Computed values

| compound | space group | case | measured | method | remark | result |
|---|---|---|---|---|---|---|
| ScHfZnIn | P4mm, #99 | Hg(Zn), 1/8 substitution | - | HSE06 | - | density of states within about 0.4 eV of the Fermi level 0.512 states/eV per atom |
| AgAuSn | F-43m, #216 | Sn(i)^{0}, 24 atoms per supercell | - | AM05 | - | density of states within about 0.4 eV of the Fermi level 0.338 states/eV per atom |
| Mo3Ni2N | P4132, #213 | C(i)^{0}, 24 atoms per supercell | - | HSE06 | doubtful: the average over energy may be far from the value at the Fermi level itself, and can even change the other way | density of states within about 0.4 eV of the Fermi level 0.351 states/eV per atom |
| D03 Fe3Ga | Fm-3m, #225 | - | ordered moment 2.5 μB (for Fe) | BLYP | - | density of states within about 0.4 eV of the Fermi level 1.018 states/eV per atom; spin polarisation near the Fermi level -38.31 %; largest spin moment on one atom 2.378 μB |
| La2Pt3InGa4 | C222, #21 | Pb(Ga) (site 1 of 3), 1/12 substitution | - | r2SCAN | - | density of states within about 0.4 eV of the Fermi level 0.493 states/eV per atom |
| Ti2Ag | I4/mmm | - | - | r2SCAN | - | density of states within about 0.4 eV of the Fermi level 0.718 states/eV per atom |
| Fe5Co | P-3m1, #164 | Zn(Co), 25% Zn-doped | - | N12 | - | density of states within about 0.4 eV of the Fermi level 1.498 states/eV per atom; spin polarisation near the Fermi level -36.86 %; net spin moment of the cell 53.23 μB; largest spin moment on one atom 2.463 μB |
| Co2Al5 | P63/mmc | Sn substituting for Co (12-fold site), 1 in 8 | - | HSEsol | - | density of states within about 0.4 eV of the Fermi level 0.282 states/eV per atom |
| TaWSi4 | C2/m, #12 | - | - | HSE06 | - | density of states within about 0.4 eV of the Fermi level 0.203 states/eV per atom |
| Ca5Al4 | C2/m | neutral Al vacancy (next to 1 Al), 36-atom cell | - | r2SCAN | - | density of states within about 0.4 eV of the Fermi level 0.647 states/eV per atom |
| CaY3Ag4 | P4/mmm, #123 | Vac(Y)^{0} (site 3 of 3), 32 atoms per supercell | - | HSE06 | - | density of states within about 0.4 eV of the Fermi level 0.631 states/eV per atom |
| Ba2VS4 | I4/mmm, #139 | - | - | HSE06 | - | density of states within about 0.4 eV of the Fermi level 0.237 states/eV per atom; spin polarisation near the Fermi level 86.92 %; largest spin moment on one atom 1.407 μB |
| La2Au4Ga3Si | P-4m2, #115 | - | - | HSEsol | - | density of states within about 0.4 eV of the Fermi level 0.405 states/eV per atom |
| Mg5Ag6Al | C2/m, #12 | Mg(Ag)^{0} (next to 6 Ag, 2 Al and 6 Mg), 24 atoms per supercell | - | r2SCAN | - | density of states within about 0.4 eV of the Fermi level 0.261 states/eV per atom |
| K8Na3Tl13 | R-3m, #166 | Vac(K)^{0} (16-fold site), 24 atoms per supercell | - | LDA | doubtful: the average over energy may be far from the value at the Fermi level itself, and can even change the other way | density of states within about 0.4 eV of the Fermi level 0.514 states/eV per atom |
| Si5GeC4 | Imm2, #44 | - | - | r2SCAN | - | density of states within about 0.4 eV of the Fermi level 0.079 states/eV per atom; energy of mixing from Ge3C2 and Si3C2 in the Imm2 structure -61.86 meV/atom |
| Ag4Zn3 | P6/mmm, #191 | - | - | vdW-DF-C09 | - | density of states within about 0.4 eV of the Fermi level 0.320 states/eV per atom |
| CaNiCuSi2 | I-4m2, #119 | Vac(Ni)^{0}, 25 atoms per supercell | - | HISS | - | density of states within about 0.4 eV of the Fermi level 0.348 states/eV per atom |
| Pb2HfNbO6 | I4mm, #107 | Vac(O)^{0} (site 3 of 3), 30 atoms per supercell | - | MVS | - | density of states within about 0.4 eV of the Fermi level 0.339 states/eV per atom |
| AuTlSb | Pna21, #33 | Tl(Sb)^{0} (site 2 of 2), 24 atoms per supercell | - | rev-vdW-DF2 | - | density of states within about 0.4 eV of the Fermi level 0.361 states/eV per atom |
| CoPt3Al4 | Im-3m, #229 | - | - | PBEsol | - | density of states within about 0.4 eV of the Fermi level 0.450 states/eV per atom; spin polarisation near the Fermi level -24.04 %; highest zone-centre vibration of the computed cell 325.2 cm⁻¹; largest spin moment on one atom 0.935 μB; energy of mixing from CoAl and PtAl in the Pm-3m structure 28.13 meV/atom |
| BaMg6Ag4 | P-6m2, #187 | Ag(Mg)^{0} (12-fold site), 33 atoms per supercell | - | r2SCAN+SOC | - | density of states within about 0.4 eV of the Fermi level 0.501 states/eV per atom |
| Ba4SrGaAl5 | P-6m2, #187 | Vac(Ba)^{0} (16-fold site), 44 atoms per supercell | - | HISS | - | density of states within about 0.4 eV of the Fermi level 0.560 states/eV per atom |
| Nb4V2CN5 | P3m1, #156 | Va(C)^{0}, 48 atoms per supercell | - | SOGGA | - | density of states within about 0.4 eV of the Fermi level 0.386 states/eV per atom |
| Ta2CrMo2Fe | C2/m, #12 | - | - | r2SCAN | - | density of states within about 0.4 eV of the Fermi level 0.713 states/eV per atom; spin polarisation near the Fermi level 17.77 %; largest spin moment on one atom 2.595 μB |
| BaSi2 | C2/m | Ga substituting for Si (site 2 of 2), 1 in 16 | - | optB88-vdW | doubtful: the average over energy may be far from the value at the Fermi level itself, and can even change the other way | density of states within about 0.4 eV of the Fermi level 0.378 states/eV per atom |
| Ta3NbW4 | Pmmm, #47 | Ti(Nb), 1/4 substitution | - | r2SCAN | - | density of states within about 0.4 eV of the Fermi level 0.784 states/eV per atom |
| Ba2SrAu3O6 | C2/m | - | - | WC | - | density of states within about 0.4 eV of the Fermi level 1.041 states/eV per atom; energy of mixing from BaAuO2 and SrAuO2 in the R-3m structure 0.920 meV/atom |
| Sc4SeTe5 | C2/m, #12 | - | - | HSE06 | - | density of states within about 0.4 eV of the Fermi level 0.104 states/eV per atom |
| Ca5As3 | P63/mcm, #193 | Si(As), 16.7% Si-doped | - | PBEsol | - | density of states within about 0.4 eV of the Fermi level 0.262 states/eV per atom |
| Nb2Pd9Bi | P4/mmm, #123 | W(Nb), 1/4 substitution | - | PBEsol | - | density of states within about 0.4 eV of the Fermi level 0.809 states/eV per atom |
| CaPtAl2 | R3m, #160 | Cd(Ca), 1/8 substitution | - | r2SCAN+D3(BJ) | doubtful | density of states within about 0.4 eV of the Fermi level 0.342 states/eV per atom |